With GFN1-xTB (tight binding), we obtain for Mo2S3Se (P3m1, #156) (+3.6% shear, axes [11-20] and [0001]) (remark: doubtful: it relaxed to a cell whose proportions differ from the given one's by over 8%) a lowest optical phonon at the zone centre (negative if imaginary) of 19.06 cm⁻¹. With DFT (LDA), we obtain for Mg2Ni (Fm-3m) a density of states within about 0.2 eV of the Fermi level of 0.370 states/eV per atom, a mean Fermi velocity of 7.942 10⁵ m/s and an energy relative to the P6222 structure of 238.5 meV/atom. Calculations on NiK2O2 (I4/mmm, #139) ((001) biaxial strain, ε_∥ = -3.6%, ε_⊥ = 0) with DFT-PBEsol (remark: without LO-TO splitting) yield a highest zone-center phonon of 837 cm⁻¹. With DFT-PBE, we obtain for La4S5O (Cm, #8) a calculated band gap of 2.16 eV. Calculations on Y2CoAgBi2 (R3m) (+2% biaxial strain in the (0001) plane) with DFT-PBEsol yield a lattice constant a of 4.737 Å, a lattice constant c of 22.35 Å, a density of 8.747 g/cm³, a mean distance to the nearest neighbour of 2.747 Å, a shortest distance from Ag to its first shell of neighbours of 2.931 Å and a longest distance from Ag to its first shell of neighbours of 2.963 Å. With PET-OMat-S (machine-learned potential), we obtain for VMoS2Se2 (P3m1, #156) (remark: doubtful: it includes the strain energy of another functional's geometry) a formation energy of -0.77 eV per atom. With B3LYP, we obtain for InAl3P4 (P-43m, #215) (uniaxially strained by +1% along [001]) a calculated smallest direct gap of 3.006 eV. Calculations on h-boron nitride (P63/mmc, #194) ((0001) biaxial strain, ε_∥ = +2%, ε_⊥ = 0) with rVV10 yield an electron effective mass of 0.54 electron masses. With MACE-MPA-0 (machine-learned potential), we obtain for Ta2WMoSi8 (Cmm2) (-3% biaxial strain in the (100) plane) a volume of 13.3 Å³ per atom. Calculations on Cd3Mo (Pm-3m, #221) with PET-OMat-S (machine-learned potential) yield a bulk modulus of 115 GPa. Calculations on rhombohedral LaAlO3 (R-3c) with DFT-PBE (remark: doubtful) yield a hole mass (harmonic mean over directions) of 1.614 m_e. With DFT (LDA), we obtain for Zn4S3Se (P3m1, #156) (uniaxially strained by +2% along [0001]) a lattice constant a of 3.768 Å, a lattice constant c of 12.66 Å, a density of 4.657 g/cm³, a mean distance to the nearest neighbour of 2.317 Å, a shortest distance from Se to its first shell of neighbours of 2.374 Å and a longest distance from Se to its first shell of neighbours of 2.432 Å. With WC, we obtain for Ti2CoCu (P4/mmm) a calculated band gap of 0.00 eV. Calculations on HfZrCN (P2/m) (P2/m order with 25% unlike pairs) with TPSS (remark: doubtful: it includes the strain energy of another functional's geometry) yield a formation energy of -1.52 eV per atom. Calculations on PdNi3 (R-3m, #166) with r2SCAN+rVV10 yield a magnetic moment of 0.66 μB per atom. In experiments on Ni0.75Pd0.25 (alloy, Fm-3m), the saturation moment per atom is 0.59 μB. With GFN1-xTB (tight binding), we obtain for Al2Ga3P5 (R3m, #160) a volume of 22.0 Å³ per atom.